Computed values

In the lab, ThS (Fm-3m) shows a volume of 22.80 Å³/atom (diffraction). According to MACE-MPA-0 (machine-learned potential), ThS [Fm-3m] has a volume of 23.4 Å³/atom.
At the PBEsol level, TaVSi₂As₂ [P4mm, #99] (biaxially strained by +1.2% in the (110) plane) shows a volume of 15.2 Å³/atom.
In experiments on SnO2 (P42/mnm), the volume is 11.92 Å³/atom (diffraction). According to WC, rutile SnO2 [P42/mnm] has a volume of 12.6 Å³/atom.
As measured, MnSb2O6 (P-31m) has a volume of 12.16 Å³/atom (298 K, diffraction). At the PBEsol level, MnSb2O6 [P-31m] shows a volume of 12.1 Å³/atom.
At the PBEsol level, ScNbMnFe [P4̄3m, #215] shows a volume of 14.2 Å³/atom.
At the rMS-RPBEl level, GaBi [Pm3̄m, #221] shows a volume of 25.4 Å³/atom.
According to rev-vdW-DF2, InGa₇Se₅S₃ [P3m1, #156] has a volume of 24.3 Å³/atom.
At the PET-OMat-S (machine-learned potential) level, Ti₄CrNi₃ [P4/mmm, #123] shows a volume of 13.6 Å³/atom.
At the r2SCAN level, Pb2HgTe3 [Immm] shows a volume of 32.7 Å³/atom.
At the r2SCAN level, TiNb6In [Amm2] shows a volume of 18.3 Å³/atom.
According to r2SCAN, KAu₂PSe₄ [I222, #23] has a volume of 28.5 Å³/atom.
In experiments on BaAg2As2 (I4/mmm) at ambient pressure, the volume is 23.02 Å³/atom (295 K, diffraction). At the r2SCAN level, BaAg₂As₂ [I4/mmm, #139] (external pressure of 2 GPa) shows a volume of 22.8 Å³/atom.
According to HSEsol, MgAuSb [F4̄3m, #216] (biaxially strained by +2% in the (001) plane) has a volume of 22.3 Å³/atom.
At the HSE06 level, V₇Mo [P4/mmm, #123] shows a volume of 13.3 Å³/atom.
At the r2SCAN level, PdAuAg₂ [P3̄m1, #164] shows a volume of 20.1 Å³/atom.
At the r2SCAN level, Al₂S₃ [Cm, #8] shows a volume of 24.0 Å³/atom.